According to PBE+D3(BJ), BiSbTe3 (space group C2/m) (remark: doubtful) has a density of states within about 0.2 eV of the Fermi level of 0.035 states/eV per atom.

According to PET-OMat-S (machine-learned potential), 2-MnP4 has a volume of 14.5 Å³/atom. Experimentally, it has a volume of 14.61 Å³/atom (diffraction).

According to DFT (PBE), InGaTe2 (space group I222) (remark: doubtful: the gap is so narrow that the bands may be crossed or inverted) has a calculated smallest direct gap of 0.101 eV.

At the DFT (PBEsol) level, Ti8C5 (space group R-3m) (+0.5% biaxial strain in the (11-20) plane) shows a lattice constant a of 6.094 Å, a lattice constant c of 14.80 Å, a density of 4.653 g/cm³, a mean distance to the nearest neighbour of 2.098 Å, a shortest distance from C to its first shell of neighbours of 2.087 Å and a longest distance from C to its first shell of neighbours of 2.157 Å. Experimentally, unstrained Ti8C5 (trigonal ordered, R-3m) has a = 6.115, c = 14.9 Å.

At the DFT (PBE) level, a freestanding sheet of NbMo2ReS8 (+1% biaxial strain in its plane) shows an electron affinity of 4.60 eV.

At the PET-MAD-S 1.6 (machine-learned potential) level, Ta2O5 (space group Cmmm) (+1.2% biaxial strain in the (010) plane) shows a volume of 14.0 Å³/atom. Measurements on unstrained Ta2O5 (Pmmm) find a volume of 12.73 Å³/atom (diffraction).

At the DFT-LDA level, Ga2AlP3 (space group P3m1) shows a bulk modulus of 92 GPa.

According to PBE+D3(BJ), ScTaBi2Cl2 (space group P2/m) has a formation energy of -0.61 eV/atom.

At the DFT (PBE) level, L10 MnGa (space group P4/mmm) (+0.5% biaxial strain in the (001) plane) shows a volume of 13.5 Å³/atom.

At the r2SCAN meta-GGA level, Pb3HfZr2O9 (space group Cmmm) shows a volume of 14.3 Å³/atom.

According to WC, MnPtNi6 (space group Fm-3m) (+2.25% uniaxial strain along [001]) has a magnetic moment of 0.91 μB/atom.

According to vdW-DF-C09, V2TaNbO8 (space group Pm) (spins ferromagnetic) (remark: doubtful: it includes the strain energy of another functional's geometry) has a formation energy of -2.78 eV/atom.

According to HSE06 hybrid DFT, zincblende Si0.5Ge0.5 (space group F-43m) has a calculated band gap of 1.12 eV. Experimentally, Si0.5Ge0.5 (alloy, amorphous) has an optical gap of 1.43 eV (film, hydrogenated a-Si,Ge:H, about 50 at.% Ge, magnetron sputtered, Tauc plot).

At the PET-OMat-S (machine-learned potential) level, Sr2TiSnO6 (space group P4/m) (-2.25% biaxial strain in the (110) plane) shows an energy relative to the unstrained cell of 14.11 meV/atom and a mean in-plane stress, positive in tension of -8.021 GPa.

At the DFT (PBEsol) level, elpasolite Cs2AgInCl6 (+2% uniaxial strain along [111], other dimensions held) shows a calculated band gap of 0.81 eV.

According to MACE-MPA-0 (machine-learned potential), tetragonal BiOCl (space group P4/nmm) (remark: doubtful: it relaxed to a cell whose proportions differ from the given one's by over 8%) has a volume of 20.3 Å³/atom. In the lab, it shows a volume of 18.49 Å³/atom (293 K, diffraction).

According to r2SCAN meta-GGA, Ru (space group Fm-3m) has a density of states within about 0.2 eV of the Fermi level of 1.045 states/eV per atom, a mean Fermi velocity of 7.054 10⁵ m/s, a shear modulus (Hill average) of 191.8 GPa, a Young's modulus (Hill average) of 482.6 GPa, an elastic constant C11 of 500.3 GPa and an elastic constant C12 of 248.9 GPa. In experiments on Ru (P63/mmc), the shear modulus is 172 GPa and the Young's modulus is 414 GPa (annealed).

At the GFN1-xTB (tight binding) level, Ti5C2N3 (space group C2/m) (remark: without LO-TO splitting) shows a highest zone-center phonon of 569 cm-1.

According to DFT (PBE), RuCoNi2Si8 (space group P4/mmm) has a lattice constant a of 5.524 Å, a lattice constant c of 5.381 Å, a density of 5.077 g/cm³ and a mean distance to the nearest neighbour of 2.342 Å.

According to r2SCAN meta-GGA, monoclinic LaTaO4 has a lattice constant a of 7.674 Å, a lattice constant b of 5.577 Å, a lattice constant c of 7.817 Å, a density of 7.774 g/cm³, a mean distance to the nearest neighbour of 2.033 Å and a β of the conventional cell of 101.3 °. As measured, LaTaO4 (P21/c) has a = 7.63, b = 5.579, c = 7.822 Å (monoclinic P21/c, ceramic, 303 K, powder diffraction, on the paper's own axes).

At the DFT (PBE) level, B2NP (space group R3m) (+1% biaxial strain in the (0001) plane) shows a lowest optical phonon at the zone centre (negative if imaginary) of 295.8 cm⁻¹.

At the DFT-LDA level, SbB2N3 (space group Cm) (remark: doubtful: it relaxed to a cell whose proportions differ from the given one's by over 8%) shows a formation energy of -0.57 eV/atom.

According to DFT (PBEsol), a freestanding sheet of MnCl3 has a magnetic moment of 1.00 μB/atom.

According to r2SCAN meta-GGA, Ti2Nb3VN6 (space group Cm) has a magnetic moment of 0.10 μB/atom.